Computed values

HgCd3Se2Te2 (Cmm2)
functional: PET-OMat-S (machine-learned potential)
enthalpy of formation: -0.44 eV atom⁻¹

Sr2Ir (Fm-3m)
functional: DFT (PBEsol)
ρ(300 K): 35.9 micro-ohm cm

ordered Zn0.75Cd0.25S (P-43m)
functional: DFT (PBEsol)
static dielectric constant κ: 9.3

cobalt platinum palladium silicide (Co2PtPdSi2) (P4mm)
functional: PET-OMat-S (machine-learned potential)
Voigt–Reuss–Hill shear modulus: 64.56 GPa
Young's modulus (Voigt–Reuss–Hill average): 174.2 GPa
C11: 259.8 GPa
C12: 129.9 GPa
C13: 163.4 GPa
C33: 322.7 GPa

scandium aluminum gallium oxide (Sc4Al3GaO12) (P-1)
functional: SevenNet-0 (machine-learned potential)
frequency of the lowest Γ-point optical mode (negative values denote imaginary frequencies): 117.2 cm-1

potassium indium sulfide (KInS2) (R-3m)
functional: DFT (PBEsol)
remark: without LO-TO splitting
highest phonon wavenumber at q = 0 (without LO–TO splitting): 281 cm-1

Pt (Fm-3m)
functional: EAM (force field)
atomic volume: 15.1 Å3/atom
experiment: volume 15.08 Å³/atom (diffraction)

titanium tin sulfide (TiSnS4) (P3m1)
functional: PET-OMat-S+D3(BJ) (machine-learned potential)
atomic volume: 20.7 Å3/atom

Si3GeC4 (P-43m)
functional: r2SCAN meta-GGA
Voigt–Reuss–Hill shear modulus: 192.3 GPa
Young's modulus (Voigt–Reuss–Hill average): 446.0 GPa
highest Γ-point phonon frequency of the simulation cell: 819.3 cm-1
ΔH_mix relative to SiC (F-43m) and GeC (F-43m): 5.812 meV per atom
Poisson's ratio ν_H in the Hill approximation: 0.160
empirically predicted hardness H_V: 29.04 GPa

manganese vanadium cobalt silicide (MnVCo6Si4) (C2/m)
functional: optB86b-vdW
electronic density of states near the Fermi level (within about 0.4 eV): 0.793 states/eV per atom
spin polarization ratio near the Fermi energy: -4.48 %
largest local magnetic moment (spin contribution): 3.053 μ_B

barium calcium magnesium telluride (BaCaMgTe3) (Cmcm)
functional: r2SCAN meta-GGA
conduction-band effective mass: 0.43 mₑ

TiSn3S6Se2 (C2/m)
functional: PET-OMat-S (machine-learned potential)
remark: without LO-TO splitting
highest phonon wavenumber at q = 0 (without LO–TO splitting): 314 cm-1